Simulation summary

tetragonal LaFeSi₃ (space group I4mm, No. 107), -4.5% uniaxial strain along [110], other dimensions held | r²SCAN | theoretical band gap: 0.00 eV
orthorhombic ZrZnPbAl (space group Pmmm, No. 47) | r²SCAN (remark: doubtful) | mean Fermi velocity: 6.245 10⁵ m/s
tetragonal Fe₈Ag (space group I4/mmm, No. 139), -1.2% biaxial strain in the (001) plane | GGA-PBEsol | net magnetic moment: 2.17 μB per atom
orthorhombic In₃AlNP₃ (space group Amm2, No. 38) | SevenNet-0 (machine-learned potential) | volume: 21.9 Å³ per atom
tetragonal MnCu₅As (space group P4/mmm, No. 123) | GGA-PBEsol | volume: 13.3 Å³ per atom
rhombohedral NaCdF₃ (space group R3c, No. 161) | r²SCAN | onset of strong absorption (10 per μm): 5.613 eV | reflectance at 589 nm: 3.433 % | refractive index at 589 nm: 1.455 | extinction coefficient at 589 nm: 0.000 | refractive index at 193 nm: 1.616 | extinction coefficient at 193 nm: 0.261
orthorhombic Hf₂Nb₃WN₆ (space group Amm2, No. 38) | GGA-PBEsol | volume: 10.6 Å³ per atom
monoclinic Sc₂InAgSe₄ (space group P2/m, No. 10) | HSE06 (remark: doubtful: it includes the strain energy of another functional's geometry) | formation energy: -1.27 eV per atom
monoclinic Sr₃WS₆ (space group C2/m, No. 12) | r²SCAN | median energy of the optical transitions: 1.818 eV
hexagonal MoCo₃ (space group P6̄m2, No. 187) | rVV10 | density of states within about 0.2 eV of the Fermi level: 1.140 states/eV per atom | mean Fermi velocity: 2.881 10⁵ m/s | spin polarisation near the Fermi level: -33.24 % | largest spin moment on one atom: 1.696 μB | magnetocrystalline anisotropy (positive for an easy axis): 0.102 meV/atom | magnetocrystalline anisotropy per volume (positive for an easy axis): 1.314 MJ/m³
monoclinic W₂Ru₃Ni (space group Cm, No. 8) | r2SCAN+rVV10 | formation energy: 0.17 eV per atom
tetragonal InVO₄ (space group I4₁/a, No. 88) | HSE06 | volume: 11.0 Å³ per atom [experiment: InVO4 (Cmcm): volume = 13.53 Å³/atom (diffraction)]
monoclinic Ba₂LaTaO₆ (space group P2₁/c, No. 14), -1.2% biaxial strain in the (010) plane | HSE06 | theoretical band gap: 5.11 eV
orthorhombic HfAlGe (space group Cmcm, No. 63) | rMS-RPBEl | formation energy: -0.48 eV per atom
tetragonal YScGa₆ (space group P4/mmm, No. 123) | PET-MAD-S 1.6 (machine-learned potential) | elastic constant C44: 43.61 GPa | Poisson's ratio (Hill average): 0.204 | longitudinal speed of sound in a polycrystal: 4.406 km/s | transverse speed of sound in a polycrystal: 2.686 km/s | elastic Debye temperature: 336.2 K
tetragonal Ga₂Te₅ (space group I4/m, No. 87), +3% uniaxial strain along [100] | r²SCAN | volume: 33.7 Å³ per atom